formula, symmetry, case, method, remark, result, measured
Cu2ZnSnS3Se, Cc, +1% biaxial strain in the (001) plane, DFT-PBEsol, -, "density of states within about 0.4 eV of the Fermi level 0.310 states/eV per atom; energy relative to the unstrained cell 1.194 meV/atom; mean in-plane stress, positive in tension 1.037 GPa", -
ordered CsCuCdSe1.5S0.5, "Cm, monoclinic", +2.25% strain applied along the [100] axis, DFT-r2SCAN, -, "energy relative to the unstrained cell 1.039 meV/atom; uniaxial stress, positive in tension 0.502 GPa", -
MgZr3As, "Pm-3m, cubic", -, DFT-PBEsol, -, bulk modulus 92 GPa, -
MgSnBr6, "P312, trigonal", -, DFT-PBEsol, -, formation energy -1.03 eV/atom, -
BaRhTeO6, "P312, trigonal", -, optPBE-vdW, -, volume 15.7 Å³/atom, -
B2PN, "Amm2, orthorhombic", -, DFT (LDA), -, formation energy -0.34 eV/atom, -
Mg4Ag4Bi3Sb, "I4mm, tetragonal", -, DFT (LDA), -, theoretical band gap 0.00 eV, -
MgZn5Se6, "R32, rhombohedral", -, MACE-MPA-0 (machine-learned potential), -, lowest optical phonon at the zone centre (negative if imaginary) -134.8 cm⁻¹, -
InGaO3, "Cmc21, orthorhombic", biaxially strained by -1% in the (010) plane, r2SCAN+D3(BJ), -, "hole mass (harmonic mean over directions) 1.456 m_e; energy relative to the unstrained cell 2.158 meV/atom; mean in-plane stress, positive in tension -2.712 GPa", -
Ni4Se, P-421c, -, DFT-r2SCAN, -, density of states within about 0.4 eV of the Fermi level 0.851 states/eV per atom, -
Ba2PtNiSb2, "P-6m2, hexagonal", -, DFT-HSE06, -, volume 29.1 Å³/atom, -
PdSn4, "Ccce, orthorhombic", +2% strain applied along the [100] axis, LAK, doubtful, density of states within about 0.2 eV of the Fermi level 0.364 states/eV per atom, -
SbN9, "R-3, rhombohedral", pressurized to 1 GPa, evGW0@r2SCAN, -, onset of strong absorption (10 per μm) 5.715 eV; reflectance at 589 nm 11.94 %; refractive index at 589 nm 2.056; extinction coefficient at 589 nm 0.000; refractive index at 193 nm 3.639; extinction coefficient at 193 nm 1.198, -
thiourea (CH4N2S), Pnma, +2.4% uniaxial strain along [001], PET-MAD-S 1.6+D3(BJ) (machine-learned potential), -, "energy relative to the unstrained cell 0.287 meV/atom; uniaxial stress, positive in tension 0.325 GPa", -
TiNi5, "C2/m, monoclinic", -, DFT-PBEsol, -, volume 11.0 Å³/atom, -
Hf4CN2, "P1, triclinic", "P1-ordered, unlike-pair fraction 75%", DFT-r2SCAN, -, density 13.20 g/cm³; mean distance to the nearest neighbour 2.228 Å; lattice constant a 6.196 Å; lattice constant b 6.233 Å; lattice constant c 6.407 Å, -
Zr2BAs, Cmcm, -, DFT-PBEsol, -, formation energy -0.84 eV/atom, -
Mo3VS8, "P-6m2, hexagonal", pressurized to 3 GPa, DFT (LDA), -, net magnetic moment 0.00 μB/atom, -
ordered Zr2.5Ti0.5GaC, "Amm2, orthorhombic", -, PBEsol+DMFT, -, largest lasting moment of a d shell in the paramagnet 0.186 μB; largest instantaneous moment of a d shell 1.575 μB; mass enhancement of the quasiparticles 1.040, -
NbPt2, Immm, -, DFT-HSE06, -, volume 15.6 Å³/atom, volume 15.60 Å³/atom (diffraction)
NaNdO2, "R-3m, rhombohedral", pressurized to 6 GPa, DFT-PBEsol, -, change in volume -6.787 %, -
K2ZrF6, P-62m, on the lattice of K2UF6, DFT-r2SCAN, -, theoretical band gap 6.98 eV, -
manganese distannide (MnSn2), "I4/mcm, tetragonal", "uniaxially strained by +2.4% along [001], zero transverse strain", SCAN, -, theoretical band gap 0.00 eV, -
Hf2PtTe6, R-3, -, HSE06+D3(BJ), -, theoretical smallest direct gap 0.723 eV, -